Computed values

| formula | space group | case | theory | remark | result | observed |
|---|---|---|---|---|---|---|
| rhombohedral Hg3Mg4S3Te4 | R3m | - | HLE16 | doubtful: the gap is so narrow that the bands may be inverted | mean electron effective mass 0.19 electron masses | - |
| tetragonal Hf2MnIr2NiAl2 | P-4m2 | - | HSE06 hybrid DFT | - | calculated band gap 0.0 eV | - |
| orthorhombic TiFe5B2 | Immm | - | r2SCAN meta-GGA | doubtful | calculated band gap 0.0 eV | - |
| cubic beryllium monoxide (BeO) | F-43m | - | PBEsol+D3(BJ) | doubtful: it includes the strain energy of another functional's geometry | energy relative to the P42/mnm structure -39.47 meV/atom | - |
| hexagonal PtNi6Ge | P-6m2 | FM | rMS-RPBEl | - | net magnetic moment 0.4 μB per atom | - |
| U2NiZnSn2 | P-6m2 | +3% biaxial strain in the (0001) plane, other dimensions held | vdW-DF-cx | - | net magnetic moment 0.9 μB per atom | - |
| orthorhombic ordered Cs0.5K0.5NbO3 | Amm2 | - | MS0 | - | volume 15 Å³ per atom | - |
| orthorhombic Na2ZnBr4 | Cmmm | - | DFT (PBEsol) | - | formation energy -1.4 eV per atom | - |
| triclinic Cu2ZnSiSSe3 | P1 | - | PET-MAD-S 1.6 (machine-learned potential) | - | lowest optical phonon at the zone centre (negative if imaginary) 56.72 cm⁻¹ | - |
| monoclinic ordered Cd0.5Hg0.25Zn0.25S | Cm | - | Stillinger-Weber (force field) | - | transverse speed of sound in a polycrystal 2.440 km/s; elastic Debye temperature 282.6 K | - |
| tetragonal Co7Ga | I4/mmm | - | HSE06 hybrid DFT | doubtful | volume 12 Å³ per atom | - |
| CuHgAlSe3 | Cm | - | HSE06 hybrid DFT | - | calculated smallest direct gap 0.932 eV | - |
| triclinic Pb2CdSnTe4 | P-1 | - | DFT (PBEsol) | - | formation energy -0.3 eV per atom | - |
| Sr2GeO2Se2 | C2/m | - | r2SCAN meta-GGA | - | density 5.160 g/cm³; mean distance to the nearest neighbour 2.244 Å; lattice constant a 11.64 Å; lattice constant b 3.888 Å; lattice constant c 7.212 Å; β of the conventional cell 120.3 ° | - |
| rhombohedral Li3WO3H3 | R3 | - | HSE06 hybrid DFT | doubtful | hole mass (harmonic mean over directions) 3.549 m_e | - |
| trigonal zinc monosulfide (ZnS) | P3m1 | at 2 GPa | HSE06 hybrid DFT | - | volume 19 Å³ per atom | ZnS (10-layer polytype, P63mc) at ambient pressure: volume = 19.76 Å³/atom (diffraction) |
| Cu4ZnAl | C2/m | - | MVS | - | density of states within about 0.2 eV of the Fermi level 0.258 states/eV per atom | - |
| orthorhombic CoAlY | Pnma | - | optPBE-vdW | - | density of states within about 0.4 eV of the Fermi level 0.740 states/eV per atom | - |
| hexagonal GdZnSi | P-6m2 | - | SCAN+rVV10 | - | net magnetic moment 2.5 μB per atom | - |
| cubic Laves phase HfMo2 | - | - | r²SCAN-L | - | volume 18 Å³ per atom | volume = 17.93 Å³/atom (diffraction) |
| C6H8Al2O4 | P-1 | -1% uniaxial strain along [001] | rMS-RPBEl | doubtful | hole mass (harmonic mean over directions) 1.274 m_e | - |
| Zr3SiN | Cmcm | - | r2SCAN meta-GGA | - | lattice constant a 3.464 Å; lattice constant b 11.15 Å; lattice constant c 8.604 Å; density 6.314 g/cm³; mean distance to the nearest neighbour 2.367 Å | - |
| rhombohedral PbSrPBr | R3m | - | DFT-LDA | - | volume 29 Å³ per atom | - |
| Mn2FePtPd2 | P4mm | -1.5% uniaxial strain along [110] | PBEsol+DMFT | not the ground state | largest lasting moment of a d shell in the paramagnet 4.015 μB; largest instantaneous moment of a d shell 4.099 μB | - |